Calculated properties

PBEsol gives ordered CaZr$_{0.5}$Ti$_{0.5}$O$_3$ in #99 a modulus of rigidity (Hill average) of 39.02 GPa, an isotropic Young's modulus in the Voigt–Reuss–Hill (VRH) scheme of 104.5 GPa, a c$_{11}$ of 241.4 GPa, a c$_{12}$ of 77.09 GPa and a c$_{13}$ of 87.37 GPa.
MACE-MPA-0 (machine-learned potential) gives FeCoNi2B4 in Cm a modulus of rigidity (Hill average) of 119.4 GPa, an isotropic Young's modulus in the Voigt–Reuss–Hill (VRH) scheme of 307.5 GPa, a highest Γ-point phonon frequency of the simulation cell of 688.9 cm⁻¹, an energy difference ΔE with respect to the Pmm2 arrangement having 60% dissimilar-atom pairs of -4.516 meV/atom, a Poisson's ratio ν$_H$ in the Hill approximation of 0.287 and a longitudinal sound velocity v$_l$ (polycrystalline) of 7.430 km/s.
LDA predicts that diamond cubic Si in #227 has a modulus of rigidity (Hill average) of 61.69 GPa, an isotropic Young's modulus in the Voigt–Reuss–Hill (VRH) scheme of 151.6 GPa, a c$_{11}$ of 155.4 GPa, a c$_{12}$ of 61.98 GPa and a c$_{44}$ of 74.31 GPa. Measurements on it find a shear modulus of 68.1 GPa (isotropic-solid value), a Young's modulus of 160 GPa (roughly), a C11 of 166 GPa (diamond, ultrasonic wave propagation), a C12 of 63.93 GPa (298 K) and a C44 of 79 GPa (diamond, single crystal, 298 K, p-type, 160 ohm cm, Debye-Sears effect).
PET-OMat-S (machine-learned potential) gives TiNbVN$_3$ in #187 (P-6m2 ordered phase, 14% dissimilar pairs) a modulus of rigidity (Hill average) of 209.6 GPa, an isotropic Young's modulus in the Voigt–Reuss–Hill (VRH) scheme of 509.8 GPa, a highest Γ-point phonon frequency of the simulation cell of 642.6 cm⁻¹ and a relative energy vs. P3m1 ordering of 1.092 meV/atom.